Simulation summary

When MnO2 in P4_2nm, No. 102 (-2% (001) biaxial strain) is calculated with DFT (PBE), the out-of-plane strain ε_⊥ for the (001) orientation is 1.586 %.

When Ga3SbB2N6 in P3m1, No. 156 is calculated with DFT-LDA, the DOS within ~0.4 eV of E_F is 0.222 states/eV per atom.

We ran DFT (r2SCAN) on InAlPAs in Pmm2 and found that its frequency of the lowest Γ-point optical mode (negative values denote imaginary frequencies) is 85.57 cm⁻¹.

When L10 NiCu (+4.5% (100) biaxial strain) is calculated with EAM (force field), the V/N is 12.3 Å3/atom.

When NbMoN2 in P-3m1, No. 164 is calculated with DFT (PBEsol), the unit-cell parameter a is 2.865 Å, the cell parameter along the c axis is 5.716 Å, the theoretical density is 8.862 g/cm^3, the ⟨d_NN⟩ is 2.176 Å, the minimum distance from Nb to its nearest neighbors is 2.207 Å and the maximum first-shell bond length around niobium is 2.207 Å.

We ran DFT-LDA on a nanosheet of Sn2Se3Te (lattice fixed to that of W2Se3Te) and found that its DOS within ~0.2 eV of E_F is 0.365 states/eV per atom.

We ran MACE-MPA-0 (machine-learned potential) on CoMnVS4 in Imma and found that its formation energy is -0.56 eV per atom.

When CuInC2O6 in R-3 (+1.5% biaxial strain in the (0001) plane) is calculated with DFT (PBE), the out-of-plane strain ε_⊥ for the (0001) orientation is -1.687 %.

We ran DFT (PBEsol) on In6AlPAs6 in Cm, No. 8 (+2% (010) biaxial strain) and found that its E_strained − E_unstrained is 7.408 meV atom⁻¹ and its average in-plane normal stress (+ tensile, − compressive) is 2.196 GPa.

We ran DFT (PBEsol) on SnSi4C3Ge2 in P3m1 and found that its DOS within ~0.2 eV of E_F is 0.166 states/eV per atom.

When GeTi2O6 in C222, No. 21 is calculated with rigid-ion Morse (force field), the V/N is 18.5 Å3/atom.

When t-HfO2 (-0.8% [100] uniaxial strain) is calculated with DFT (r2SCAN), the computed bandgap is 5.24 eV. Measurements on unstrained HfO2 (phase not stated) find a band gap of 5.8 eV (approximate value).

We ran WC on Sr2TiNbO6 in P4/mmm, No. 123 (+0.5% (001) biaxial strain) and found that its DOS within ~0.2 eV of E_F is 0.190 states/eV per atom.

When LiAgV2O4 in P2/m, No. 10 is calculated with PET-OMat-S (machine-learned potential), the frequency of the lowest Γ-point optical mode (negative values denote imaginary frequencies) is 88.47 cm⁻¹.

When In2PSb in R3m, No. 160 is calculated with r2SCAN+rVV10, the DOS within ~0.2 eV of E_F is 0.034 states/eV per atom.

We ran optB88-vdW on GaSb in I-4m2 (at 0.5 GPa) and found that its DOS within ~0.2 eV of E_F is 0.421 states/eV per atom and its mean Fermi speed is 11.23 10⁵ m/s.

We ran DFT (PBE) on ilmenite-type NiTiO3 (+1.2% (0001) biaxial strain) and found that its V/N is 10.4 Å3/atom. In experiments on unstrained NiTiO3 (R-3), the volume is 10.08 Å³/atom (diffraction).

We ran DFT (r2SCAN) on Mg6S3Se2Te in Cm, No. 8 (remark: doubtful) and found that its hole conductivity effective mass (directional harmonic mean) is 0.722 mₑ.

We ran SCAN on La2CdSiO6 in P4/mmm (remark: doubtful) and found that its DOS within ~0.2 eV of E_F is 0.048 states/eV per atom.

When ZrMoN2 in R-3m, No. 166 is calculated with DFT (r2SCAN), the DOS within ~0.2 eV of E_F is 0.511 states/eV per atom.

We ran DFT (PBE) on Ag2InGaO4 in P-6m2, No. 187 and found that its theoretical density is 6.939 g/cm^3, its ⟨d_NN⟩ is 2.102 Å, its unit-cell parameter a is 3.182 Å, its cell parameter along the c axis is 25.34 Å and its mean Ag-site bond distance (CN = 2) is 2.108 Å.

We ran PET-OMat-S (machine-learned potential) on B1 InSb and found that its bulk modulus is 44 GPa. In experiments on InSb (F-43m), the bulk modulus is 46.6 GPa (293 K).

When HfV3O8 in P2/m, No. 10 is calculated with SCAN, the total magnetic moment per atom is 0.25 μB/atom.

We ran PET-OMat-S (machine-learned potential) on Ga4AlP5 in I-4, No. 82 and found that its frequency of the lowest Γ-point optical mode (negative values denote imaginary frequencies) is 112.2 cm⁻¹.

When TiO2 in P3_121, No. 152 (lattice fixed to that of SnO2) is calculated with DFT-LDA, the conduction-band effective mass is 3.40 mₑ. Experiment gives unstrained TiO2 (anatase, I41/amd) an electron mass of 1 m_e (approximate).

When Ni2AuIn3 in Cmmm is calculated with PET-OMat-S (machine-learned potential), the frequency of the lowest Γ-point optical mode (negative values denote imaginary frequencies) is 56.27 cm⁻¹.

We ran DFT (PBEsol) on β-HfMo2O8 in C2/c, No. 15 (+1% (001) biaxial strain) and found that its unit-cell parameter a is 11.59 Å, its unit-cell edge length b is 7.849 Å, its cell parameter along the c axis is 7.395 Å, its theoretical density is 5.849 g/cm^3, its ⟨d_NN⟩ is 1.829 Å and its minimum distance from O to its nearest neighbors is 1.690 Å. As measured, HfMo2O8 (C2/c) has a = 11.414, b = 7.91, c = 7.439 Å (powder X-ray diffraction, on the paper's own axes).

When α-cristobalite SiO2 in P41212 (+1.5% biaxial strain in the (001) plane, other dimensions held) is calculated with DFT (PBEsol), the static ε_r is 4.0. Experimentally, unstrained SiO2 (cristobalite, P41212) has a static permittivity of 3.81 (ceramic, microwave frequency).

When CSi3 in R3m, No. 160 (under biaxial strain of +2.4% in the (0001) plane, other dimensions fixed) is calculated with MACE-MPA-0 (machine-learned potential), the E_strained − E_unstrained is 7.835 meV atom⁻¹ and the average in-plane normal stress (+ tensile, − compressive) is 3.389 GPa.

When a sheet of TiPTe3 is calculated with DFT-LDA (remark: doubtful), the N(E_F) is 0.903 states/eV per atom, the spin polarization near E_F is 27.08 % and the maximum local spin moment is 0.449 μB.

We ran DFT (PBEsol) on Rb2PtCl4 in P4/mmm, No. 123 (remark: without LO-TO splitting) and found that its highest-frequency Γ mode without LO–TO splitting is 332 cm⁻¹.

We ran DFT (r2SCAN) on Mg7Mn5O12 in P3m1, No. 156 and found that its total magnetic moment per atom is 0.21 μB/atom.